Calculated properties

According to DFT (PBEsol), AgCuBi [I4/mmm] has a B0 of 84 GPa.
As measured, RuS2 (Pa-3) has a volume of 14.72 Å³/atom (diffraction). At the DFT (r2SCAN) level, orthorhombic ruthenium(IV) sulfide [Pnnm] shows an atomic volume of 15 Å3/atom.
According to rev-vdW-DF2, monoclinic C8H18N2Te4 [C2/m] (at 2 GPa) has a me* of 1.07 mₑ.
According to vdW-DF3-opt2, hexagonal SrAuAs (strontium gold arsenide) [P-6m2] (at 1.5 GPa) has a N(E) within ~0.2 eV of EF of 0.141 states/eV per atom.
According to mBEEF, orthorhombic V3ReS6Se2 [Imm2] has a net spin moment of 0.2 μB per atom.
According to DFT (LDA), tetragonal Cu-Zn-In compound Cu5Zn4In [P4/mmm] (+0.8% uniaxial strain along [110]) has a N(E) within ~0.2 eV of EF of 0.228 states/eV per atom.
According to hybrid DFT (HSE06), monoclinic ordered Rb1.5K0.5ZnPb [Pm] has a theoretical smallest valence-to-conduction band gap at the same k-point of 0.721 eV.
At the DFT (PBEsol) level, Pt5Si3 [Pbam] shows a B0 of 203 GPa.
At the DFT (PBEsol) level, monoclinic FeNi2Te4 (iron nickel telluride) [C2/m] shows a net spin moment of 0.1 μB per atom.
According to DFT (r2SCAN), HgSnAs2 [Cm] has a N(E) within ~0.2 eV of EF of 0.195 states/eV per atom and an average Fermi velocity of 4.078 10⁵ m/s.
According to DFT (r2SCAN), orthorhombic ordered Li0.5Na0.5AlSe2 [Pmm2] has an energy relative to the I-42m ordering of -1.685 meV per atom.
According to RPA@r²SCAN, rhombohedral Mg2LaBiO6 (magnesium lanthanum bismuth oxide) [R3] (R3 order with 25% unlike pairs) has a configurational energy relative to the ordered R3 structure containing 100% unlike pairs of 34.13 meV per atom.
At the MACE-MPA-0 (machine-learned potential) level, tetragonal Cu-Zn-Sn compound Cu12Zn3Sn [P4/mmm] (at 8 GPa) shows an atomic volume of 12 Å3/atom.
According to hybrid DFT (HSE06), orthorhombic RbAlS2 (rubidium aluminum sulfide) [Immm] has an optical absorption threshold at 10 per micron of 5.516 eV, a reflectivity R(λ = 589 nm) of 9.398 %, a n at 589 nm of 1.884, a k at 589 nm of 0.000, a n at 193 nm of 2.753 and a k at 193 nm of 0.643.
At the DFT (PBEsol) level, hexagonal TlSb2 (thallium antimonide) [P6/mmm] shows an atomic volume of 27 Å3/atom.
At the SCAN level, cubic Si3Sb4 [P-43m] shows a N(E) within ~0.2 eV of EF of 0.124 states/eV per atom.